At the r²SCAN level, Mg6SbPN2 [P4/mmm] shows a volume per atom of 15 Å3/atom.
At the r2SCAN+rVV10 level, LiPt2S3 [P63mc] shows a volume per atom of 18 Å3/atom.
According to PBEsol, tetragonal ReHf2 [No. 139] has a volume per atom of 19 Å3/atom.
At the r²SCAN level, rhombohedral Al5W [No. 167] shows a volume per atom of 15 Å3/atom.
At the r²SCAN level, tetragonal IrLaP [No. 109] shows a volume per atom of 21 Å3/atom.
According to r2SCAN+rVV10, tetragonal OsLiAs [No. 129] has a volume per atom of 16 Å3/atom.
According to r2SCAN+rVV10, CuAlGeTe4 [I-4] has a volume per atom of 29 Å3/atom.
At the r²SCAN level, orthorhombic VTlO2F2 [No. 26] shows a volume per atom of 15 Å3/atom.
According to r²SCAN, NbSi [Cmcm] has a volume per atom of 15 Å3/atom.
At the r²SCAN level, hexagonal PtKP [No. 194] shows a volume per atom of 24 Å3/atom.
At the r2SCAN+rVV10 level, orthorhombic SnPb2F6 [No. 62] shows a volume per atom of 16 Å3/atom.
At the rev-vdW-DF2 level, AcSbTe [P4/nmm] shows a volume per atom of 34 Å3/atom.
At the r²SCAN level, monoclinic NbMoO6H [No. 4] shows a volume per atom of 12 Å3/atom.
At the r²SCAN level, hexagonal InKCl3F [No. 174] shows a volume per atom of 31 Å3/atom.
According to r²SCAN, orthorhombic Ti4CaBa3O12 [No. 25] has a volume per atom of 13 Å3/atom.
In the lab, TiCdO3 (R-3) shows a volume of 11.85 Å³/atom (diffraction). According to vdW-DF3-opt2, ilmenite TiCdO3 [No. 148] has a volume per atom of 12 Å3/atom.